First-principles data

formula  symmetry  case  method  remark  result  expt.
BaPbZr2O6  Pmm2  -  DFT-PBEsol  -  calculated widest gap near the Fermi level 3.318 eV; calculated gap between filled and empty levels 3.318 eV  -
orthorhombic CSi  No. 44  N$_{\mathrm{C}}$, doped with 25% nitrogen and biaxially strained by -3% in the (110) plane  SCAN  -  calculated widest gap near the Fermi level 1.548 eV; calculated gap between filled and empty levels 0.000 eV  undoped CSi (phase not stated): band gap 3.23 eV (one of several polytypes)
Ge3SiO8  P2/m  -  PBE0@PBE  -  calculated widest gap near the Fermi level 4.384 eV; calculated gap between filled and empty levels 4.384 eV  -
trigonal SSeSn  No. 156  -  hybrid DFT (HSE06)  -  calculated widest gap near the Fermi level 1.261 eV; calculated gap between filled and empty levels 1.261 eV  SSeSn (alloy, P-3m1): band gap 1.59 eV (nanostructure, diffuse reflectance)
trigonal STe$_{2}$Zn$_{3}$  No. 156  neutral V$_{\mathrm{Te}}$ (site 3 of 4), 36 atoms per supercell  HSE06@PBE  -  calculated widest gap near the Fermi level 0.962 eV; calculated gap between filled and empty levels 0.962 eV  -
SnGeS2  Pmn21  -  DFT-PBE  -  calculated widest gap near the Fermi level 0.750 eV; calculated gap between filled and empty levels 0.750 eV  -
Ge2Sc2Te5  P-3m1  -  r²SCAN0  -  calculated widest gap near the Fermi level 1.709 eV; calculated gap between filled and empty levels 1.709 eV  -
trigonal Cd$_{3}$MgO$_{6}$Zn$_{2}$  No. 156  -  DFT (r2SCAN)  -  calculated widest gap near the Fermi level 0.402 eV; calculated gap between filled and empty levels 0.402 eV  -
orthorhombic GeO$_{4}$Ti  No. 65  neutral V$_{\mathrm{Ge}}$, 24 atoms per supercell  hybrid DFT (HSE06)  -  calculated widest gap near the Fermi level 1.835 eV; calculated gap between filled and empty levels 1.543 eV; net spin moment of the cell 4 μB; largest spin moment on one atom 0.955 μB  -
monoclinic HfO$_{8}$Si$_{3}$  No. 5  F$_{\mathrm{O}}$ (site 1 of 4), sublattice concentration 1/16  DFT-PBEsol  -  calculated widest gap near the Fermi level 4.048 eV; calculated gap between filled and empty levels 0.000 eV  -
monoclinic ordered Ba$_{0.5}$Sr$_{0.5}$TiO$_{3}$  No. 8  -  DFT (r2SCAN)  -  calculated widest gap near the Fermi level 2.627 eV; calculated gap between filled and empty levels 2.627 eV  Ba0.5Sr0.5TiO3 (alloy, Pm-3m): optical gap 3.2 eV (film, spin-coated at 8000 rpm on Si, annealed at 850 C, Tauc plot from reflectance)
monoclinic Bi$_{2}$Sb$_{4}$Se$_{2}$Te$_{7}$  No. 8  -  PBE+D3(BJ)  -  calculated widest gap near the Fermi level 0.220 eV; calculated gap between filled and empty levels 0.220 eV  -
trigonal C$_{6}$Si$_{5}$Sn  No. 156  neutral V$_{\mathrm{Si}}$ (site 5 of 5), 36 atoms per supercell  DFT-PBE  doubtful: the moment doesn't fit the electron count, so bands are partly filled on this k-mesh  calculated widest gap near the Fermi level 0.733 eV; calculated gap between filled and empty levels 0.000 eV  -
trigonal AlLiS$_{2}$  No. 156  Sn$_{\mathrm{Al}}$, sublattice concentration 1/9  PBE+D3(BJ)  doubtful: the moment doesn't fit the electron count, so bands are partly filled on this k-mesh  calculated widest gap near the Fermi level 0.809 eV; calculated gap between filled and empty levels 0.000 eV  -
cubic PtSiTi  No. 216  neutral Li$_{\mathrm{i}}$, 24 atoms per supercell  DFT (r2SCAN)  doubtful: the moment doesn't fit the electron count, so bands are partly filled on this k-mesh  calculated widest gap near the Fermi level 1.047 eV; calculated gap between filled and empty levels 0.000 eV  -
orthorhombic In$_{2}$N$_{7}$Sc$_{3}$Y$_{2}$  No. 44  -  DFT (LDA)  -  calculated widest gap near the Fermi level 0.869 eV; calculated gap between filled and empty levels 0.869 eV  -
In3GaAl2N6  P3m1  -  r²SCAN+D3(BJ)  -  calculated widest gap near the Fermi level 0.669 eV; calculated gap between filled and empty levels 0.669 eV  -
orthorhombic ordered MoS$_{1.5}$Se$_{0.5}$  No. 25  neutral V$_{\mathrm{S}}$ (site 2 of 3), 24 atoms per supercell  DFT (LDA)  -  calculated widest gap near the Fermi level 0.213 eV; calculated gap between filled and empty levels 0.213 eV  MoS1.5Se0.5 (alloy, P63/mmc): optical gap 1.79 eV (1 layer, photoluminescence)
Ni2SiO4  Fd-3m  -  DFT (r2SCAN)  -  calculated widest gap near the Fermi level 2.331 eV; calculated gap between filled and empty levels 2.331 eV  -
tetragonal ordered Mg$_{0.5}$Cd$_{0.25}$Zn$_{0.25}$O  No. 123  P$_{\mathrm{O}}$ (next to 2 Cd and 4 Mg), sublattice concentration 1/16  DFT-PBEsol  -  calculated widest gap near the Fermi level 0.261 eV; calculated gap between filled and empty levels 0.000 eV  -
tetragonal ordered In$_{0.25}$Ga$_{0.25}$Al$_{0.5}$N  No. 111  Sn$_{\mathrm{In}}$, sublattice concentration 1/4  DFT-PBE  -  calculated widest gap near the Fermi level 1.809 eV; calculated gap between filled and empty levels 0.000 eV  -
4H-S$_{2}$Sn  No. 186  -  r²SCAN+rVV10  -  calculated widest gap near the Fermi level 1.562 eV; calculated gap between filled and empty levels 1.562 eV  band gap 2.22 eV (4-layer polytype, optical absorption)
cristobalite-type BO$_{4}$P  -  neutral V$_{\mathrm{P}}$, 48 atoms per supercell  PBE0@PBE  -  calculated widest gap near the Fermi level 5.120 eV; calculated gap between filled and empty levels 2.262 eV; net spin moment of the cell 5 μB; largest spin moment on one atom 0.693 μB  -
Hf2Zr2SnS10  P-3m1  -  HSE06@PBE  -  calculated widest gap near the Fermi level 1.708 eV; calculated gap between filled and empty levels 1.708 eV  -
sinoite (N$_{2}$OSi$_{2}$)  -  Ge$_{\mathrm{N}}$, sublattice concentration 1/16  SCAN  -  calculated widest gap near the Fermi level 2.708 eV; calculated gap between filled and empty levels 1.351 eV  -
zinc-blende GaN  F-43m  neutral N interstitial, 32-atom cell  AM05  -  calculated widest gap near the Fermi level 1.210 eV; calculated gap between filled and empty levels 0.000 eV  undoped GaN (zincblende, F-43m): band gap 3.3 eV (0 K, direct)
Cr2MnO4  I41/amd  Al substituting for Mn, 1 in 4  DFT-PBEsol  doubtful: the moment doesn't fit the electron count, so bands are partly filled on this k-mesh  calculated widest gap near the Fermi level 0.757 eV; calculated gap between filled and empty levels 0.000 eV  undoped Cr2MnO4 (Fd-3m): band gap 2.5 eV (single crystal, 10 K, optical conductivity onset from reflectivity)
orthorhombic Na$_{2}$Se$_{5}$Si$_{2}$  No. 63  -  LAK  -  calculated widest gap near the Fermi level 3.083 eV; calculated gap between filled and empty levels 3.083 eV  -
tetragonal Ag$_{4}$HfS$_{4}$  No. 121  Se$_{\mathrm{S}}$, sublattice concentration 1/16  PBE0@PBE  -  calculated widest gap near the Fermi level 2.896 eV; calculated gap between filled and empty levels 2.896 eV  -
orthorhombic O$_{6}$PbSrTi$_{2}$  No. 25  N$_{\mathrm{O}}$ (site 2 of 4), dopant: N, 16.7%  MS2  -  calculated widest gap near the Fermi level 1.170 eV; calculated gap between filled and empty levels 0.000 eV  Pb0.5Sr0.5TiO3 (alloy): optical gap 3.55 eV (film)
alpha-O$_{5}$V$_{2}$  -  -  optB86b-vdW  -  calculated widest gap near the Fermi level 1.811 eV; calculated gap between filled and empty levels 1.811 eV  optical gap 2.3 eV (orthorhombic layered (Pmmn), single crystal, 300 K, transmission EELS)
triclinic Al$_{2}$B$_{12}$CN$_{13}$  No. 1  distant pair  DFT (LDA)  -  calculated widest gap near the Fermi level 2.288 eV; calculated gap between filled and empty levels 0.132 eV  -